Computed values

PBEsol run on tetragonal Sc2CoIn8 (P4/mmm) (remark: without LO-TO splitting) finished: highest Γ-point phonon frequency = 214 cm⁻¹
r²SCAN-L run on pyrochlore Bi2Ir2O7, -0.75% biaxial strain in the (111) plane finished: V/N = 13 Å^3/atom
r²SCAN+rVV10 run on trigonal ZrPt3Se5Te3 (P3m1), +1.5% shear strain between [11-20] and [1-100] finished: mean distance to the closest neighbouring atom = 2.630 Å, shortest center-to-vertex distance in the Se coordination polyhedron = 2.530 Å, maximum first-shell bond length around selenium = 2.570 Å
r2SCAN run on L12 VPt3, at 6 GPa finished: calculated bandgap = 0.0 eV
r2SCAN run on monoclinic SnGe4S2Te3 (Cm) (remark: doubtful: it includes the strain energy of another functional's geometry) finished: ΔEf = -0.1 eV atom⁻¹
PBEsol run on monoclinic Mn2FePtNi8 (Cm), -1.6% biaxial strain in the (100) plane finished: a = 8.816 Å, unit cell dimension b = 4.950 Å, lattice constant c = 6.048 Å, mass per unit volume = 10.45 g/cm3, mean distance to the closest neighbouring atom = 2.442 Å, shortest center-to-vertex distance in the Pt coordination polyhedron = 2.475 Å
PBEsol run on trigonal MgO (P3m1) finished: median ħω of optical transitions = 8.913 eV
HSE06+D3(BJ) run on monoclinic Al2IBr (C2/m), on the lattice of Ga2IBr finished: calculated direct band gap = 1.382 eV
mBJ run on orthorhombic In2AlP3 (Imm2), on the lattice of In2AlAs3 finished: directionally averaged hole effective mass (harmonic mean) = 0.292 m₀
HSE06 run on Nb2VCr (P4/mmm) finished: V/N = 15 Å^3/atom
PET-OMat-S (machine-learned potential) run on tetragonal HfFeCoSi (P4222) finished: Voigt–Reuss–Hill shear modulus = 41.40 GPa, Young's modulus (Voigt–Reuss–Hill average) = 115.2 GPa, elastic stiffness coefficient c11 = 207.6 GPa, elastic stiffness coefficient c12 = 193.4 GPa, elastic stiffness coefficient c13 = 141.6 GPa, elastic stiffness coefficient c33 = 221.6 GPa
PBEsol run on tetragonal MnCo3 (P4/mmm) finished: net magnetic moment μ = 1.9 μB/atom [experiment: Co0.75Mn0.25 (alloy, Fm-3m): saturation moment per atom = 0.5 μB (magnetisation)]
SevenNet-0+D3(BJ) (machine-learned potential) run on monoclinic Ga4TeSe3 (Cm) finished: bulk modulus K = 30 GPa
HSE06 run on monoclinic V3MnO8 (Cm) finished: highest spin moment of any atom = 3.471 μ_B
MEAM (force field) run on orthorhombic CoPd (Pmma), +3% biaxial strain in the (001) plane finished: V/N = 13 Å^3/atom
r2SCAN run on SrAg2C2O6 (P-3) finished: conduction-band effective mass = 0.65 m₀
PBEsol run on monoclinic In4MgS3 (P2/c) finished: ΔEf = -0.3 eV atom⁻¹
PBEsol run on tetragonal Y2CoPt3Si4 (P-4m2) finished: density of states N(E) averaged over approximately EF ± 0.2 eV = 0.449 states/eV per atom, spin polarisation near the Fermi level = 11.54 %, Voigt–Reuss–Hill shear modulus = 60.15 GPa, Young's modulus (Voigt–Reuss–Hill average) = 161.0 GPa, elastic stiffness coefficient c11 = 238.4 GPa, elastic stiffness coefficient c12 = 100.4 GPa
SevenNet-0 (machine-learned potential) run on monoclinic Pd8AgAu (P2/m) finished: bulk modulus K = 156 GPa
optB88-vdW run on scheelite SrWO4, -1.5% uniaxial strain along [110] finished: calculated direct band gap = 4.194 eV
AM05 run on tetragonal Ir2CoNiAl4 (P4mm) finished: net magnetic moment μ = 0.1 μB/atom
BEEF-vdW run on rhombohedral Co4Cu (R-3m) finished: net magnetic moment μ = 1.3 μB/atom
sX-LDA run on trigonal GaAl5P5As (P3m1) finished: calculated bandgap = 1.6 eV
HSE06 run on triclinic MgGaAlSe2TeS (P1), P1 order with 50% unlike pairs finished: mass per unit volume = 3.947 g/cm3, mean distance to the closest neighbouring atom = 2.406 Å, a = 6.769 Å, unit cell dimension b = 8.285 Å, lattice constant c = 10.68 Å